- BaSm2PdO5 [Pnma]: r2SCAN (remark: 4f levels left out) calculated least direct gap 2.11 eV
- GeSnTe5Zn3 [R3m]: r2SCAN+rVV10 net magnetic moment 0.00 μB per atom
- O2V [I4/m]: r2SCAN+U volume 12.0 Å³ per atom [experiment: O2V (P21/c): volume = 9.79 Å³/atom (diffraction)]
- O7Ti2Tl2 [C2/m]: r2SCAN net magnetic moment 0.00 μB per atom
- zircon LuO4V: HSE06 calculated least direct gap 4.59 eV, density 6.26 g/cm³, energy above competing phases -192 meV/atom [experiment: band gap = 3.87 eV (luminescence excitation spectra), density = 6.23 g/cm³ (zircon type)]
- Pd16Se7 [I-43m], (111) surface: r2SCAN surface energy 0.85 J/m²
- TlPb6BiNiSi6O21 [R3c]: r2SCAN (remark: the magnetic order is undecided) net magnetic moment 0.06 μB per atom
- (10-1)-oriented C3Sc2W surface [C2/m]: r2SCAN work function 3.98 eV
- As4CdZn [F222]: r2SCANh calculated band gap 1.18 eV
- I2MgN2Zn3 [Pbca]: r2SCAN+rVV10 bulk modulus 51 GPa
- HgSn3SbAs [P21/m]: r2SCAN+rVV10 formation energy 0.03 eV per atom
- C2Cr3N [P-62m]: r2SCAN shear modulus 288 GPa, Young's modulus 687 GPa
- Mg9Na7Sr8 [R-3m]: r2SCAN density 2.09 g/cm³, energy above competing phases 25 meV/atom, cohesive energy 1.59 eV/atom, states at Fermi level 0.66 per eV per atom
- CsO24Ti4TlV6 [P21]: r2SCAN+U shear modulus 41 GPa, Young's modulus 104 GPa
- O6Pb3Te [R-3], temperature: 300: Boltzmann equation in PET-MAD, on a structure that the potential relaxed and DFT didn't mean width of the phonons, as a share of their frequency, at 300 K by the Boltzmann equation in a learned potential 10.20 %
- Cl2SSc2 [P-31m]: r2SCAN volume 21.5 Å³ per atom
- Al5O3(PO4)3 [C2]: r2SCAN volume 12.8 Å³ per atom
- As2Ge2S7 [P-1]: r2SCAN bulk modulus 10 GPa
- OSeSrZn [Cmcm]: Meep, on r2SCAN with the gap of HSE06 wire-grid extinction ratio at 193 nm 35.0 dB, wire-grid transmittance at 193 nm 25 %
- BeMgS2 [I-42d]: GW (G₀W₀@r2SCAN) calculated band gap 5.10 eV
- NSc2Sn [P-3m1]: r2SCAN volume 17.1 Å³ per atom
- DyGa5Rh [P4/mmm]: r2SCAN density 8.16 g/cm³, energy above competing phases 11 meV/atom, states at Fermi level 0.25 per eV per atom
- PdGa [P213], (201) surface: r2SCAN work function 4.64 eV
- (C2H6)(CH4)(HCl)2(PCl2F) [P1], gap: G0W0: the Bethe-Salpeter equation (on r2SCAN's bands) binding energy of the lowest singlet exciton by the Bethe-Salpeter equation 2.766 eV, height of the first bright exciton above the lowest singlet 0.000 meV, separation of the lowest singlet from the first that isn't dark 0.000 meV, total oscillator strength of the first bright exciton 0.40 per nm³, best-polarised oscillator strength of the first bright exciton 1.2 per nm³, height of the lowest singlet exciton above the lowest triplet 1409.1 meV